Na2Ga2GeS6 (space group Fdd2)
functional: rev-vdW-DF2
cell volume per atom: 23.6 Å3/atom
experimental value: volume 23.31 Å³/atom (293 K, diffraction)

fluorite-type PbF2
functional: DFT-LDA
cell volume per atom: 16.4 Å3/atom
experimental value: volume 17.46 Å³/atom (diffraction)

corundum-type V2O3
functional: PBE+U
cell volume per atom: 10.4 Å3/atom
experimental value: volume 9.91 Å³/atom (diffraction)

Cs3Bi2I6Cl3 (space group P-3m1)
functional: HSE
cell volume per atom: 44.3 Å3/atom

monoclinic CePO4
functional: HSE06+D3
cell volume per atom: 12.3 Å3/atom
experimental value: volume 12.48 Å³/atom (diffraction)

LaPt (space group Cmcm)
functional: revPBE+D3
cell volume per atom: 24.2 Å3/atom

2H-ZnS
functional: GGA-PBE
cell volume per atom: 20.2 Å3/atom
experimental value: volume 19.81 Å³/atom (diffraction)

CeVO4 (space group I41/amd)
functional: HSEsol
cell volume per atom: 14.4 Å3/atom
experimental value: volume 14.83 Å³/atom (diffraction)

monoclinic TlGaSe2
functional: revPBE+D3
remark: D3 may have made this false; it relaxed far from the starting structure
cell volume per atom: 28.2 Å3/atom
experimental value: volume 28.00 Å³/atom (diffraction)

BaV6O11 (space group P63/mmc)
functional: SCAN
cell volume per atom: 10.7 Å3/atom

monoclinic CuO
functional: vdW-DF2
cell volume per atom: 12.0 Å3/atom
experimental value: volume 10.13 Å³/atom (diffraction)

Ba2SmInTe5 (space group Cmc21)
functional: GGA-PBE
cell volume per atom: 37.7 Å3/atom
experimental value: volume 35.76 Å³/atom (153 K, diffraction)

perovskite KNiF3
functional: vdW-DF3-opt2
cell volume per atom: 12.8 Å3/atom

wurtzite CuH
functional: revPBE
cell volume per atom: 8.3 Å3/atom
experimental value: volume 8.36 Å³/atom (diffraction)

α-V2O5
functional: revTPSS
cell volume per atom: 13.0 Å3/atom
experimental value: volume 12.91 Å³/atom (diffraction)

PrPt2 (space group Fd-3m)
functional: BLYP
cell volume per atom: 21.2 Å3/atom
experimental value: volume 19.09 Å³/atom (diffraction)

WOF4 (space group P-1)
functional: PBE+U
remark: it relaxed far from the starting structure
cell volume per atom: 20.1 Å3/atom
experimental value: WOF4 (C2/m): volume 14.86 Å³/atom (diffraction)

USi2 (space group I41/amd)
functional: optB86b-vdW
cell volume per atom: 17.9 Å3/atom
experimental value: volume 18.14 Å³/atom (diffraction)

hemimorphite (Zn4Si2O7(OH)2·H2O)
functional: vdW-DF3-opt2
cell volume per atom: 11.6 Å3/atom
experimental value: volume 11.46 Å³/atom (70 K, diffraction)

GdC2 (space group I4/mmm)
functional: rVV10
cell volume per atom: 14.8 Å3/atom

cotunnite-type ThS2
functional: LAK
cell volume per atom: 23.5 Å3/atom
experimental value: volume 22.29 Å³/atom (diffraction)

Heusler Ni2NbSn
functional: r²SCAN
cell volume per atom: 14.5 Å3/atom
experimental value: volume 14.58 Å³/atom (diffraction)

K3Cr2P3S12 (space group P21/c)
functional: revPBE
remark: it relaxed far from the starting structure
cell volume per atom: 31.7 Å3/atom
experimental value: volume 26.15 Å³/atom (diffraction)

Cr2GeC MAX phase
functional: HSEsol
cell volume per atom: 12.0 Å3/atom

Ba4Ag3Ge20 (space group Pm-3n)
functional: HSEsol
cell volume per atom: 23.1 Å3/atom
experimental value: volume 23.59 Å³/atom (diffraction)

chalcopyrite CdSiAs2
functional: HSE
cell volume per atom: 24.0 Å3/atom

Rb(H2SeO3)(HSeO3) (space group P212121)
functional: GGA-PBEsol
cell volume per atom: 13.7 Å3/atom
experimental value: volume 13.74 Å³/atom (diffraction)

demicheleite-(Cl) (BiSCl)
functional: revPBE+D3
cell volume per atom: 24.6 Å3/atom
experimental value: volume 25.33 Å³/atom (diffraction)

orthorhombic YFeO3 (space group Pnma)
functional: PBE+D3
cell volume per atom: 11.2 Å3/atom
experimental value: volume 11.19 Å³/atom (diffraction)

C40 TaSi2 (space group P6422)
functional: r²SCAN
cell volume per atom: 14.4 Å3/atom
experimental value: volume 14.47 Å³/atom (diffraction)

La3LuSe6 (space group Pnnm)
functional: optB86b-vdW
cell volume per atom: 26.9 Å3/atom
experimental value: volume 26.68 Å³/atom (193 K, diffraction)

pyrite-type SiP2 (space group Pa-3)
functional: GGA-PBE
cell volume per atom: 15.8 Å3/atom
experimental value: volume 15.36 Å³/atom (diffraction)